compound; symmetry; case; observed; functional; result
Mo3Ti2Si3; No. 87; -; -; DFT (r2SCAN); net magnetization 0.00 μB/atom
Ni5Ta; No. 12; -; -; r²SCAN+rVV10; atomic volume 11.4 Å³ per atom
TaN; P-62m; -; TaN (hexagonal): formation enthalpy -251 kJ/mol, or -1.3 eV/atom (298 K); DFT (r2SCAN); ΔHf -1.36 eV/atom
InSbS2; P21/m; -; -; r²SCAN+rVV10; atomic volume 25.7 Å³ per atom
BiLa31; No. 221; -; -; DFT (r2SCAN); net magnetization 0.00 μB/atom
Fe7Si4O16; No. 14; (100) surface plane, on: anion; -; r²SCAN+U; E_ads(H) on an anion -1.27 eV
Sc4AsS3; R-3m; -; -; DFT (r2SCAN); bulk modulus 100 GPa
AlZnSbTe; No. 160; (11-20) surface plane; -; r²SCAN+rVV10; "ionisation potential from a semi-local functional 5.15 eV; semilocal EA 3.52 eV"
Cs2GeTe3; No. 12; -; -; hybrid DFT (HSE06); calculated band gap 1.46 eV
Sm2PdO4; Cmce; -; -; hybrid DFT (HSE06); atomic volume 13.9 Å³ per atom
Fe3Ta4; No. 191; ion: Ta, by: vacancy, directions: 1; -; a learned potential (on structures that it relaxed and DFT didn't); MLIP migration energy for vacancy-mediated Ta diffusion along the most favorable pathway 1.14 eV
GaFe; No. 123; (101) surface plane, slab: large; -; RPBE; "DFT (RPBE) adsorption energy for H* -0.17 eV; DFT (RPBE) adsorption energy for Cl* -0.63 eV; ΔE_H* − ΔE_Cl* (RPBE) 0.46 eV"
stannite SnMgCu2Se4; -; neutral Se monovacancy (V_Se), Se-rich; -; DFT (r2SCAN); ΔEf 2.08 eV
Sn3Pd5Sr; No. 62; -; -; DFT-PBEsol; atomic volume 19.4 Å³ per atom
CeNi2Al5; Immm; -; -; DFT (r2SCAN); "E_surf for the lowest-energy termination of the most easily formed face 1.28 J/m^2; electron work function for the energetically most favorable surface orientation and termination 4.30 eV"
Mg2Cu3Si; P63/mmc; -; -; DFT (r2SCAN); average vacancy-set energy 1.20 eV
Zn4MgSe5; No. 156; -; -; hybrid DFT (HSE06); "calculated direct gap Eg^dir 2.57 eV; calculated band-gap energy (incl. SOC) 2.43 eV"
Bi2OS2; No. 129; -; -; r²SCAN+rVV10; atomic volume 21.7 Å³ per atom
NaAg15Al16Te8Se24; P1; (1-10) surface; -; DFT (r2SCAN); surface energy γ 0.43 J/m^2
ZrHfSb; No. 62; (210) surface plane; -; DFT (r2SCAN); work function φ 3.98 eV
CuRh2Ti; No. 123; -; -; r²SCAN+rVV10; "density 9.90 g/cm3; E_compound − E_competing phases 8 meV/atom; cohesive energy per atom 5.75 eV/atom; D(EF) 0.93 per eV per atom"
LuSi; No. 63; -; density 8.461 g/cm³ (X-ray); DFT (r2SCAN); "density 8.45 g/cm3; E_compound − E_competing phases -79 meV/atom; cohesive energy per atom 5.33 eV/atom; D(EF) 0.42 per eV per atom"
ThCsSe2; No. 194; (0001) surface plane; -; r²SCAN+rVV10; work function φ 1.91 eV
SbN9; No. 2; -; -; r²SCAN+rVV10; net magnetization 0.00 μB/atom
NiMoWP3; No. 12; -; -; DFT (r2SCAN); "shear elastic modulus 109 GPa; Young's modulus 278 GPa"
Al8Ga3InP12; No. 1; -; -; B3LYP; ΔHf -0.80 eV/atom
ZnTe; No. 181; -; ZnTe (F-43m): volume 28.22 Å³/atom (diffraction); r²SCAN+rVV10; atomic volume 25.5 Å³ per atom
Mg8Sc15AlO32; R-3m; -; -; PBE0; "ε∞ 3.45; lowest zone-center optical phonon frequency 133 cm⁻¹; ω_max(Γ) with LO–TO splitting 722 cm⁻¹"
stannite ZnCu2SiS4; -; -; -; r²SCAN+rVV10; net magnetization 0.00 μB/atom
Y7Pd8PtBi8; R3m; -; -; DFT (r2SCAN); ΔHf -0.88 eV/atom
K3BiAs6Se12; P-3; -; -; hybrid DFT (HSE06); calculated band gap 2.15 eV
Si2BP; No. 122; wavelength: 213; -; hybrid DFT (HSE06); "HSE06 refractive index at 213 nm 3.12; HSE06 birefringence at 213 nm 0.028"